Calculated properties

Calculations on CaNi4Si6 in I-42m with MACE-MPA-0 (machine-learned potential) yield a volume of 14 Å³ per atom.
Calculations on Au2BaGa2 in #139 with PET-OMat-S (machine-learned potential) yield a volume of 24 Å³ per atom.
With PBEsol, we obtain for CuIn4Pd5 in #123 a volume of 16 Å³ per atom.
With PET-OMat-S (machine-learned potential), we obtain for Al4Ni7Pt in #6 a volume of 12 Å³ per atom.
With PBEsol, we obtain for AlInSi2Sr3 in #44 a volume of 28 Å³ per atom.
Calculations on ordered RuSi0.5Ge0.5 in #4 with MACE-MPA-0 (machine-learned potential) yield a volume of 14 Å³ per atom.
With r²SCAN, we obtain for IrRuScZr in #44 a volume of 17 Å³ per atom.
With PET-OMat-S (machine-learned potential), we obtain for Al2CuPSe2 in #22 a volume of 22 Å³ per atom.
Calculations on NbO4Ti in #109 with r²SCAN yield a volume of 11 Å³ per atom.
Calculations on AgAl3Ti2 in #65 with r²SCAN+SOC yield a volume of 16 Å³ per atom.
Calculations on AlRuZr in #189 with r²SCAN yield a volume of 17 Å³ per atom.
With PBEsol, we obtain for Au2Ga2Sb in #194 a volume of 21 Å³ per atom.
Calculations on perovskite GaO3Y with PBEsol yield a volume of 11 Å³ per atom.
With SevenNet-0 (machine-learned potential), we obtain for Te in #221 a volume of 33 Å³ per atom. As measured, Te (P3121) has a volume of 34.00 Å³/atom (diffraction).
With PET-OMAD-S (machine-learned potential), we obtain for ordered Sn0.6Si0.1Ge0.3 in #44 a volume of 29 Å³ per atom.
With PBEsol, we obtain for Ag3AuZn8Zr4 in #44 a volume of 17 Å³ per atom.
With HSE06+D3, we obtain for Hf2SSe3 in P2/m a volume of 25 Å³ per atom.
Calculations on CrGaTaV5 in #25 with MACE-MPA-0 (machine-learned potential) yield a volume of 14 Å³ per atom.
With PET-OMat-S (machine-learned potential), we obtain for Ga2SeTe2 in #8 a volume of 31 Å³ per atom.
With r²SCAN+D4, we obtain for Ga2Se4Te in #12 a volume of 27 Å³ per atom.
With HSE06+D3, we obtain for ordered BiSe1.75S0.25 in #8 a volume of 27 Å³ per atom.
Calculations on K3NbO2Se2 in #42 with rMS-RPBEl yield a volume of 33 Å³ per atom.
Calculations on Fe2GeO5 in Cmcm with PBEsol yield a volume of 11 Å³ per atom.
Calculations on ordered MoSe1.5S0.5 in #2 with rVV10 yield a volume of 21 Å³ per atom.